DFT results

formula & case & method & volume [Å³ per atom] & expt. \\
\hline
rock-salt yttrium mononitride & +0.8% isotropic strain within the (001) plane & PBEsol & 14.4 & unstrained YN (Fm-3m): volume 14.65 Å³/atom (diffraction) \\